Formula; Space group; Functional; Remark; Result; experiment
trigonal In2AlP3; P3m1; PBEsol; -; "ρ 4.096 g/cc; average nearest-neighbor distance 2.458 Å; cell length a 4.047 Å; unit-cell parameter c 19.99 Å; average of the 4 shortest interatomic distances from the P site 2.486 Å"; -
tetragonal CaTiO3; P4mm; PBEsol; -; "ρ 3.868 g/cc; average nearest-neighbor distance 1.976 Å; cell length a 3.817 Å; unit-cell parameter c 4.006 Å; average of the 12 shortest interatomic distances from the Ca site 2.771 Å"; CaTiO3 (orthorhombic perovskite, Pnma): density = 4.03 g/cm³ (from X-ray cell)
cubic Ti2MoIr; Fm-3m; PBEsol; -; "ρ 10.84 g/cc; average nearest-neighbor distance 2.673 Å; cell length a 6.174 Å; average of the 8 shortest interatomic distances from the Ir site 2.673 Å"; -
tetragonal Rb2MnF4; I4/mmm; PBEsol; -; "ρ 4.114 g/cc; average nearest-neighbor distance 2.290 Å; cell length a 4.213 Å; unit-cell parameter c 13.73 Å; average of the 9 shortest interatomic distances from the Rb site 2.924 Å"; density = 3.987 g/cm³ (K2NiF4 type, X-ray density), a = 4.229 Å (K2NiF4 type, single crystal, 300 K, X-ray diffraction)
ZrHfSiGe; Pmmm; r2SCAN; -; "ρ 8.324 g/cc; average nearest-neighbor distance 2.720 Å; cell length a 3.769 Å; lattice constant b 3.924 Å; unit-cell parameter c 4.997 Å; average of the 12 shortest interatomic distances from the Hf site 3.009 Å"; -
tetragonal HfRuSe4; P4/mmm; PBEsol; -; "ρ 8.195 g/cc; average nearest-neighbor distance 2.660 Å; cell length a 4.382 Å; unit-cell parameter c 6.283 Å; average of the 4 shortest interatomic distances from the Ru site 2.641 Å"; -
triclinic In2GaAlP2As2; P1; PBE; -; "ρ 4.479 g/cc; average nearest-neighbor distance 2.457 Å; cell length a 7.931 Å; lattice constant b 7.947 Å; unit-cell parameter c 8.232 Å"; -
B2 CoHf; Pm-3m; PBEsol; not the ground state; "ρ 13.18 g/cc; average nearest-neighbor distance 2.688 Å; cell length a 3.104 Å; average of the 8 shortest interatomic distances from the Hf site 2.688 Å"; a = 3.165 Å (primitive cubic, powder, mechanically alloyed)
tetragonal ZnInAl; P4mm; PBEsol; -; "ρ 5.780 g/cc; average nearest-neighbor distance 2.684 Å; cell length a 3.111 Å; unit-cell parameter c 6.151 Å; average of the 9 shortest interatomic distances from the In site 2.984 Å"; -
orthorhombic Ta2Ag; Cmmm; r2SCAN; -; "ρ 14.75 g/cc; average nearest-neighbor distance 2.773 Å; cell length a 4.400 Å; lattice constant b 10.66 Å; unit-cell parameter c 4.510 Å; mean radius of the first coordination shell around the tantalum site 2.968 Å"; -
trigonal CaAlSiH; P3m1; rVV10; -; "ρ 2.267 g/cc; average nearest-neighbor distance 2.091 Å; cell length a 4.134 Å; unit-cell parameter c 4.758 Å; average of the 3 shortest interatomic distances from the Ca site 2.426 Å"; a = 4.133, c = 4.761 Å (powder)
tetragonal CdPbO2; P4mm; rev-vdW-DF2; -; "ρ 8.183 g/cc; average nearest-neighbor distance 2.266 Å; cell length a 4.261 Å; unit-cell parameter c 3.930 Å; average of the 4 shortest interatomic distances from the Pb site 2.407 Å"; -